Na2ZnGeO4 [Pc]
functional: DFT-HSE06
calculated min. direct gap: 4.62 eV

tetragonal Li2VSiO5 [P4/nmm, no. 129]
functional: r2SCAN+U
calculated min. direct gap: 2.34 eV

LN-type ZnSnO3
functional: DFT-HSE06
calculated min. direct gap: 3.15 eV
experimental value: band gap 3.4 eV

orthorhombic LiCN [Pnma, no. 62]
functional: r2SCANh
calculated min. direct gap: 7.05 eV
mass per unit volume: 1.05 g/cm3
energy above the convex hull of competing phases: 304 meV atom⁻¹
experimental value: density 1.025 g/cm³ (orthorhombic)

Te2SeO7 [Pmn21]
functional: DFT-r2SCAN
calculated min. direct gap: 3.73 eV

rhombohedral Ta2W2O11 [R-3m, no. 166]
functional: DFT-HSE06
calculated min. direct gap: 4.32 eV

triclinic BiNbO4
functional: DFT-HSE06
calculated min. direct gap: 3.85 eV
experimental value: band gap 3.36 eV (powder, diffuse reflectance)

orthorhombic SrNb2O4 [Pbcm, no. 57]
functional: DFT-HSE06
calculated min. direct gap: 2.20 eV
mass per unit volume: 6.05 g/cm3
energy above the convex hull of competing phases: -49 meV atom⁻¹

orthorhombic CsLaZnTe3 [Cmcm, no. 63]
functional: DFT-HSE06
calculated min. direct gap: 2.32 eV
calculated electronic band gap E_g with SOC included: 2.07 eV
mass per unit volume: 4.97 g/cm3
energy above the convex hull of competing phases: -5 meV atom⁻¹
experimental value: band gap 2.12 eV (orthorhombic, approximate), density 5.248 g/cm³ (orthorhombic, 153 K, calculated from X-ray cell)

monoclinic Ag2HfTe3 [C2/m, no. 12]
functional: DFT-HSE06
calculated min. direct gap: 1.22 eV
calculated electronic band gap E_g with SOC included: 0.97 eV

tausonite (SrTiO3)
functional: DFT-HSE06
calculated min. direct gap: 3.73 eV
experimental value: smallest direct gap 3.75 eV (cubic perovskite, Γ-Γ)

λ-PrBO3
functional: DFT-HSE06
remark: 4f levels left out
calculated min. direct gap: 6.34 eV
calculated electronic band gap E_g with SOC included: 6.33 eV